When Rb$_4$SnO$_4$ (P$\bar{1}$, #2) (+3% uniaxial deformation along [100]) is calculated with WC, the theoretical energy gap is 2.24 eV. We ran HSE03 on Pb2SnTiO6 (P21/c) and found that its theoretical min. direct gap is 2.465 eV. When W$_2$S$_3$Se (P$\bar{6}$m2, #187) is calculated with PBE+D3(BJ), the energy relative to the ordered P3m1 structure is 1.968 meV/atom. When cubic lanthanum trihydride (+1% uniaxial deformation along [110], cell otherwise fixed) is calculated with DFT (PBE), the strain energy is 0.519 meV/atom and the σ (uniaxial, tension positive) is 1.548 GPa. We ran DFT (PBEsol) on Na$_2$ZnSnO$_4$ (P$\bar{1}$, #2) and found that its energy relative to the ordered C2/m structure is -2.593 meV/atom. When Ag$_2$NiV$_3$O$_{10}$ (Pm, #6) is calculated with PBE+U, the largest on-site spin moment is 1.780 Bohr magnetons. When Co$_4$InGe$_3$ (R3, #146) is calculated with optB88-vdW (remark: doubtful: it includes the strain energy of another functional's geometry), the ΔH$_f$ is -0.03 eV per atom. When PZT 50/50 (P4/mmm, #123) (relaxed from P4/mmm) is calculated with SevenNet-l3i5 (machine-learned potential), the ΔH$_f$ is -2.32 eV per atom. We ran DFT (PBEsol) on Fe8PtNi3 (P-3m1) (-0.75% uniaxial strain along [0001]) and found that its net magnetization is 1.91 μ_B/atom. We ran PBE+D3(BJ) on B$_6$N$_5$P (Amm2, #38) and found that its volume is 10.0 Å3/atom. We ran DFT (PBEsol) on AuBiSSe (R3m, #160) (under an applied pressure of 3 GPa) and found that its electron band mass is 0.19 m_e. In the lab, Mn (I-43m) shows a bulk modulus of 131 GPa (powder, X-ray diffraction in a diamond anvil cell to 42 GPa). We ran DFT (PBE) on manganese metal (Im$\bar{3}$m, #229) (remark: not the ground state) and found that its bulk modulus B$_0$ is 245 GPa. When CuCrAsI (R3m, #160) (biaxially strained by +1% in the (0001) plane) is calculated with DFT (PBE), the density of states within about 0.2 eV of the Fermi energy is 0.230 states/eV per atom, the average Fermi velocity is 2.128 10⁵ m/s, the electron spin polarization in an energy window around E$_F$ is 99.82 %, the largest on-site spin moment is 3.145 Bohr magnetons, the strain energy is 0.831 meV/atom and the half-trace of the in-plane stress tensor (compression negative) is 0.553 GPa. We ran HSE06@PBE on GaN5O14 (I-4) (at 3 GPa) and found that its theoretical min. direct gap is 4.211 eV. We ran DFT (PBE) on Pd2Ni2GeSi3 (Pm) and found that its density of states within about 0.2 eV of the Fermi energy is 0.342 states/eV per atom. We ran r2SCAN meta-GGA on SnGeSe$_4$ (Cmmm, #65) (remark: doubtful: it includes the strain energy of another functional's geometry) and found that its ΔH$_f$ is -0.05 eV per atom.